Calculated properties

In the lab, Th (Fm-3m) shows a C44 of 47.8 GPa (cubic, single crystal, 300 K), a Poisson's ratio of 0.26 (fcc, polycrystal, derived from measured elastic moduli), a longitudinal speed of sound of 2850 m/s (fcc), a transverse speed of sound of 1.56 km/s (polycrystal, 293 K) and a Debye temperature of 163 K (low temperature limit).
Task: estimate the DFT (r2SCAN) result for thorium in Fm-3m, #225 (initially FCC).
Answer: elastic constant C44 56.58 GPa, Poisson's ratio (Hill average) 0.204, longitudinal speed of sound in a polycrystal 2.922 km/s, transverse speed of sound in a polycrystal 1.783 km/s and elastic Debye temperature 183.9 K

Task: estimate the DFT (PBEsol) result for InGa2Sb3 in Cm, #8 (ordering with Cm symmetry, 50% of pairs unlike).
Answer: energy relative to the Cm order with 44% unlike pairs -5.022 meV/atom

Q: What does GFN1-xTB (tight binding) give for W2MoS9 in Cmmm (at 4.5 GPa)?
A: The calculated band gap is 0.00 eV.

Q: What does DFT (PBE) give for WHfO4 in Cmmm, #65?
A: The density is 9.690 g/cm³, the mean distance to the nearest neighbour is 2.045 Å, the lattice constant a is 6.820 Å, the lattice constant b is 6.997 Å, the lattice constant c is 3.062 Å and the mean distance from the Hf site to its 6 nearest neighbours is 2.080 Å.

Q: What does SCAN give for HfZr2N3 in P-6m2?
A: The density of states within about 0.4 eV of the Fermi level is 0.236 states/eV per atom.

When ScBiO3 (C2) is measured, the volume is 13.73 Å³/atom (diffraction).
Task: estimate the SevenNet-0 (machine-learned potential) result for ScBiO3 in R3c, #161.
Answer: volume 14.1 Å³/atom

Task: estimate the DFT (PBEsol) result for a sheet of Ge2SSe3 (remark: doubtful: it includes the strain energy of another functional's geometry).
Answer: formation energy -0.17 eV/atom

Q: What does DFT (r2SCAN) give for V2CN in P4/mmm, #123 (-1.6% (110) biaxial strain)?
A: The volume is 8.6 Å³/atom.

In experiments on CuInSe2 (I-42d), the highest zone-centre phonon is 212 cm⁻¹ (unpolarised far-infrared reflectivity).
Q: What does DFT (LDA) give for chalcopyrite copper indium diselenide (remark: without LO-TO splitting)?
A: The highest zone-center phonon is 220 cm-1.

Q: What does PET-OMat-S (machine-learned potential) give for IrRhNiAl3 in P4mm, #99?
A: The shear modulus (Hill average) is 86.07 GPa, the Young's modulus (Hill average) is 224.3 GPa, the elastic constant C11 is 287.1 GPa, the elastic constant C12 is 126.2 GPa, the elastic constant C13 is 161.8 GPa and the elastic constant C33 is 237.5 GPa.

Q: What does DFT (PBEsol) give for Co3Pd2 in I4/mmm, #139 (spin-restricted) (remark: doubtful)?
A: The energy relative to the ferromagnetic start is 314.0 meV per Co atom.

Q: What does DFT (PBE) give for VHI in P63/mmc?
A: The lattice constant a is 4.800 Å, the lattice constant c is 7.143 Å, the density is 4.168 g/cm³, the mean distance to the nearest neighbour is 2.114 Å, the shortest distance from H to its first shell of neighbours is 1.786 Å and the longest distance from H to its first shell of neighbours is 1.786 Å.